Calculated properties

With AM05, we obtain for the (10-10) surface of Zr<sub>2</sub>AlN MAX phase (5.6 Å thick film) a calculated E<sub>gap</sub> of 0.00 eV.

Calculations on the (10-10) surface of hexagonal BaCl<sub>2</sub> (13.9 Å thick film) with HSE06@PBE yield a calculated E<sub>gap</sub> of 6.06 eV.

Calculations on As1 Be1 Li1 (space group P4/nmm) with DFT (PBEsol) yield a calculated E<sub>gap</sub> of 0.90 eV.

With HSE06@PBE, we obtain for the (10-10) surface of wurtzite ZnO (8.5 Å thick film) a calculated E<sub>gap</sub> of 2.68 eV. As measured, bulk ZnO (P63mc) has a band gap of 3.4 eV.

Calculations on the (010) surface of Ge1 O4 Si1 (space group Cmmm) (15.3 Å thick film) with r2SCAN meta-GGA yield a calculated E<sub>gap</sub> of 3.09 eV.

With BLYP, we obtain for Co (space group Fm-3m) a calculated E<sub>gap</sub> of 0.00 eV. Experiment gives Co (Fm-3m) a band gap of 0 eV (A1, metallic, no gap).

Calculations on Li2TaNbO6 (space group R3) with GW (G0W0 from PBE) yield a calculated E<sub>gap</sub> of 5.05 eV.

With HSE06 hybrid DFT, we obtain for a 2D sheet of S3 Se1 W2 (space group Pmn2<sub>1</sub>) (2 layers thick) a calculated E<sub>gap</sub> of 1.79 eV.

Calculations on the (110) surface of tetragonal GeO<sub>2</sub> (6.3 Å thick film) with DFT (PBE) yield a calculated E<sub>gap</sub> of 2.05 eV. In the lab, bulk GeO2 (rutile, P42/mnm) shows a band gap of 4.68 eV.

With DFT (PBEsol), we obtain for the (010) surface of Mg1 P2 Si1 (space group Pna2<sub>1</sub>) (4.0 Å thick film) a calculated E<sub>gap</sub> of 1.65 eV. Experiment gives bulk Mg1 P2 Si1 (chalcopyrite, I-42d) a band gap of 2.34 eV (UV-vis-NIR transmittance).

Calculations on LiNbO3-type MgSiO<sub>3</sub> with r²SCAN+rVV10 yield a calculated E<sub>gap</sub> of 6.41 eV. Measurements on MgSiO3 (enstatite, Pbca) find a band gap of 8.8 eV (300 K, normal-incidence specular reflectance).

Calculations on Ag1 La1 (space group Pm-3m) with DFT (PBE) yield a calculated E<sub>gap</sub> of 0.00 eV. As measured, Ag1 La1 (Pm-3m) has a band gap of 0 eV (a metal, no gap).

With DFT (PBE), we obtain for half-Heusler MgNiBi (space group F-43m) a calculated E<sub>gap</sub> of 0.00 eV.

With DFT-LDA, we obtain for the (001) surface of B1 Ni1 (space group Cmcm) (6.0 Å thick film) a calculated E<sub>gap</sub> of 0.00 eV. Experiment gives bulk B1 Ni1 (Cmcm) a band gap of 0 eV (metallic, no gap).

Calculations on Bi1 Cl1 F2 (space group P4/mmm) with HSE06@PBE yield a calculated E<sub>gap</sub> of 2.44 eV.

With HSE06@PBE, we obtain for the (010) surface of CdZnSSe (space group Pmc21) (21.1 Å film) a calculated E<sub>gap</sub> of 2.14 eV. Experiment gives Cd0.5Zn0.5S0.5Se0.5 (wurtzite, P63mc) a band gap of 2.45 eV (film, 300 K, optical transmission).